Simulation summary

1. PSeCl in R3m: HSE06+D3(BJ) theoretical E_g 1.4 eV
2. ordered Na1.5Li0.5Se in P-4m2: MACE-MPA-0 (machine-learned potential) frequency of the lowest Γ-point optical mode (negative values denote imaginary frequencies) 83.43 cm-1
3. Zn5S4Te in I-4m2: PBE0-1/3 (remark: without LO-TO splitting) top zone-centre optical mode 329 cm-1
4. ordered GaAs0.5Sb0.5 in P4/nmm: DFT-PBEsol isotropic shear modulus μ (Hill approximation) 24.94 GPa, VRH Young's modulus 64.69 GPa, elastic stiffness constant C11 82.93 GPa, elastic stiffness constant C12 45.51 GPa, elastic stiffness constant C13 39.07 GPa, elastic stiffness constant C33 68.22 GPa
5. PtS-type platinum(II) oxide: DFT-PBEsol elastic stiffness constant C44 39.70 GPa, Poisson's ratio from the Hill-averaged bulk and shear moduli 0.413, longitudinal wave speed c_L in a polycrystal 4.404 km s⁻¹, transverse elastic wave velocity in the polycrystal 1.699 km s⁻¹, Debye temperature Θ_D from the average sound velocity 245.7 K
6. CsZn4P3 in P4/mmm, +2.4% uniaxial strain along [001], other dimensions held: PBEsol+D3(BJ) energy difference ΔE with respect to the unstrained lattice 2.457 meV per atom, tension-positive uniaxial stress 1.628 GPa
7. BaTlSe6I in P-6m2: OFR2 (remark: doubtful) mean density of states in a window of roughly ±0.2 eV centred on E_F 0.278 states/eV per atom
8. SrPt3Ag2 in P6/mmm: DFT-r2SCAN mass per unit volume 12.61 g/cm^3, mean NN distance 2.812 angstrom, unit-cell parameter a 5.465 angstrom, c 4.525 angstrom, mean Pt-site bond distance (CN = 8) 2.746 angstrom
9. InGa2BSb4 in R3m: MACE-MPA-0 (machine-learned potential) elastic stiffness constant C44 18.41 GPa, Poisson's ratio from the Hill-averaged bulk and shear moduli 0.316, Vickers hardness (empirical model) 3.178 GPa, longitudinal wave speed c_L in a polycrystal 3.771 km s⁻¹, transverse elastic wave velocity in the polycrystal 1.956 km s⁻¹, Debye temperature Θ_D from the average sound velocity 213.7 K
10. body-centered cubic niobium, (001) in-plane biaxial strain of -1%: DFT-HSE06 mean density of states in a window of roughly ±0.2 eV centred on E_F 1.235 states/eV per atom, mean Fermi velocity ⟨v_F⟩ 6.792 10⁵ m/s
11. Cs2SI4Br2 in I4/mmm: DFT-PBEsol (remark: doubtful: the gap is so narrow that the bands may be inverted) hole effective mass m_h* harmonically averaged over directions 0.613 m_e
12. LiTaRuSi in F-43m: DFT-r2SCAN CBM effective mass 0.35 m_e
13. RbLi2SbBr6 in R-3, (0001) in-plane biaxial strain of -0.8%: DFT-r2SCAN mean atomic volume 34 Å³ per atom
14. Pb3S2Te in P-3m1: PET-OMAD-S (machine-learned potential) frequency of the lowest Γ-point optical mode (negative values denote imaginary frequencies) 39.82 cm-1
15. ordered Ti0.5Hf0.5CuGe2 in P4mm: PET-OMat-S (machine-learned potential) frequency of the lowest Γ-point optical mode (negative values denote imaginary frequencies) 86.67 cm-1
16. CaCd2Sb2 in P-3m1, at 2 GPa: DFT-PBEsol (remark: doubtful) average lattice thermal conductivity at 300 K 2.170 W/(m·K), lattice thermal conductivity κ_⊥ (normal to c) at 300 K 2.248 W/(m·K), lattice contribution to the c-axis thermal conductivity at 300 K 2.014 W/(m·K), average κ_L at 300 K (isotopically pure) 2.180 W/(m·K); vs experiment: CaCd2Sb2 (P-3m1) at ambient pressure: thermal conductivity = 1.06 W/(m K) (295 K, less the electrons' part, measured total less a negligible Wiedemann-Franz part)
17. Cd2SnSiAs4 in I-42m, +1.2% uniaxial strain along [100]: BEEF-vdW mean density of states in a window of roughly ±0.2 eV centred on E_F 0.154 states/eV per atom, energy difference ΔE with respect to the unstrained lattice 0.426 meV per atom, tension-positive uniaxial stress 0.462 GPa
18. In2AlAs2N in Imm2: DFT-PBEsol E_f -0.2 eV/atom
19. BTe in Fmm2: HSE06+D3 (remark: without LO-TO splitting) top zone-centre optical mode 965 cm-1
20. LuScB2O6 in R-3: DFT-r2SCAN transverse elastic wave velocity in the polycrystal 3.833 km s⁻¹, Debye temperature Θ_D from the average sound velocity 578.6 K
21. TaTiNb4Si4 in P4/m: DFT-r2SCAN E_f -0.8 eV/atom
22. LaCu4Pd in F-43m: DFT-r2SCAN mean density of states in a window of roughly ±0.2 eV centred on E_F 0.559 states/eV per atom, free-carrier plasma energy averaged over all directions 4.157 eV, mean ρ_0 × λ over crystal directions 12.62 10⁻¹⁶ Ω m²
23. Mg2VI6 in P-31m: PET-OMat-S+D3(BJ) (machine-learned potential) elastic stiffness constant C44 4.88 GPa, Poisson's ratio from the Hill-averaged bulk and shear moduli 0.257
24. rutile SnO2 in P42/mnm, +3.6% biaxial strain in the (110) plane, other dimensions held: PET-OMAD-S (machine-learned potential) energy difference ΔE with respect to the unstrained lattice 45.31 meV per atom, mean in-plane stress σ_∥ (positive = tensile) 15.12 GPa